Calculated properties

A 2D form of CdZnBr₄ was studied in DFT (PBEsol), where its electron affinity χ equals 3.63 eV.
Within WC, Zr₂TiVSi₄ in Pmmm is found to have a computed bandgap energy of 0.00 eV.
Within DFT (PBE), SnGeO₄ in Pmn2₁ is found to have a hole conductivity effective mass (directional harmonic mean) of 1.499 mₑ.
A 2D form of antimony trisulfide was studied in HSE06@PBE, where its E_vac − E_VBM equals 5.60 eV.
Within DFT (PBEsol), Zr3TiO8 in I-42m (-2% biaxial strain in the (110) plane) is found to have a lattice constant a of 5.042 Å, a length of lattice vector c of 10.17 Å, a volumetric mass density of 5.779 g/cm³, a nearest-neighbor distance averaged over all atoms of 1.976 Å, a min. O–1NN distance of 1.840 Å and a longest O bond length in the first coordination shell of 2.200 Å.
Ta₃Te₂Se in P6̄m2 was studied in WC (remark: doubtful: it includes the strain energy of another functional's geometry), where its E_form equals -0.01 eV atom⁻¹.
Within DFT (r2SCAN), Ba₂PbHf₃O₉ in P4/mmm (at 5 gigapascals) is found to have a lattice constant a of 4.113 Å, a length of lattice vector c of 12.33 Å, a volumetric mass density of 9.243 g/cm³ and a nearest-neighbor distance averaged over all atoms of 2.222 Å.
SnMoTe₄ in P6̄m2 was studied in rev-vdW-DF2, where its near-Fermi-level density of states (DOS, window half-width ≈ 0.2 eV) equals 0.396 states/eV per atom.
L12 NiAu₃ in Pm3̄m was studied in DFT (PBEsol), where its lattice constant a equals 3.948 Å, its volumetric mass density equals 17.53 g/cm³ and its nearest-neighbor distance averaged over all atoms equals 2.792 Å.
Ru₄Ge₃Si in R3 (-2% biaxial strain parallel to (112̄0)) was studied in optB88-vdW (remark: doubtful: the gap is so narrow that the bands may be crossed or inverted), where its computed bandgap energy equals 0.07 eV.
GeSiC₂ in I4̄2d was studied in PET-MAD-S 1.6 (machine-learned potential), where its E_form equals 0.00 eV atom⁻¹.
Within RPBE, ScSi₂NbO₈ in I4̄m2 (+2.4% biaxial strain parallel to (001)) is found to have a computed bandgap energy of 2.65 eV.
Ruddlesden-Popper Ba2ZrO4 in I4/mmm (+1.5% uniaxial strain along [110]) was studied in DFT (PBE), where its V/N equals 17.4 Å³ per atom. In the lab, unstrained Ba2ZrO4 (I4/mmm) shows a volume of 17.16 Å³/atom (diffraction).
Within PET-MAD-S 1.6 (machine-learned potential), Mo₂Nb₃N₅ in R3̄m is found to have a C44 of 126.2 GPa, a Poisson's ratio (Voigt–Reuss–Hill average) of 0.422, a longitudinal sound velocity vl (polycrystalline) of 6.089 km/s, a transverse acoustic velocity vT in polycrystalline form of 2.238 km/s and a Debye temperature ΘD from the average sound velocity of 344.9 K.
Within optB88-vdW, tetragonal barium titanate is found to have a V/N of 13.4 Å³ per atom. When BaTiO3 (P4mm) is measured, the volume is 12.85 Å³/atom (diffraction).
Within DFT (PBEsol), a sheet of Bi2Te3 is found to have a lattice constant a of 4.337 Å, a nearest-neighbor distance averaged over all atoms of 3.076 Å and a thickness between the outermost atoms of 7.505 Å.